First-principles data

According to PBEsol+D3, α-cesium lead trichloride has a calculated direct band gap of 1.674 eV. At the HISS level, Ba1 Ca1 Pb1 (P4/nmm) shows a calculated direct band gap of 0.782 eV, a hole effective mass m<sub>h</sub>* harmonically averaged over directions of 0.438 m_e, a Hill-averaged shear modulus G<sub>H</sub> of 17.24 GPa, a Young's modulus E in the Hill approximation of 42.55 GPa, an elastic stiffness constant C<sub>11</sub> of 54.86 GPa and an elastic stiffness constant C<sub>12</sub> of 5.20 GPa. According to HSEsol, Ag1 Ga2 P1 Se2 (I-4m2) has a calculated direct band gap of 1.199 eV and a median of the energy distribution of optical transitions of 5.431 eV. According to r2SCANh, alpha-SnSe (Pnma) (-0.75% uniaxial strain along [001]) has a calculated direct band gap of 1.537 eV. Experiment gives unstrained SnSe (orthorhombic (GeS-type, Pnma)) a smallest direct gap of 1.07 eV (single crystal, 20 K, photoreflectance). At the HSE06 level, Ba2 Na2 Se1 Te2 (C2/m) shows a calculated direct band gap of 2.719 eV. According to HSE06+D3, In2Te3 (Cmc21) has a calculated direct band gap of 1.010 eV. In experiments on In2Te3 (F-43m), the smallest direct gap is 1.14 eV (298 K). At the MN12-SX level, C6H3F3 (C2/c) (at 3 GPa) shows a calculated direct band gap of 5.532 eV. At the HSE06+D3 level, carbon diselenide (P4<sub>2</sub>/mnm) (P = 1.5 GPa) shows a calculated direct band gap of 2.682 eV. According to vdW-DF3-opt2, Cs1 S2 Sc1 (P6<sub>3</sub>/mmc) has a calculated direct band gap of 2.447 eV. At the r2SCANh level, Bi4 Mg1 O8 (P-1) shows a calculated direct band gap of 2.007 eV and a median of the energy distribution of optical transitions of 6.497 eV. At the B3PW91 level, N (P-1) shows a calculated direct band gap of 9.507 eV. Experimentally, N2 (Pa-3) has an optical gap of 8.5 eV (film, 6 K, VUV absorption). According to GW (G0W0 from HSE06), urea (CH4N2O) (P-421m) (at 6 GPa) has a calculated direct band gap of 8.446 eV. In the lab, CH4N2O (P-421m) at ambient pressure shows an optical gap of 6.18 eV (optical data).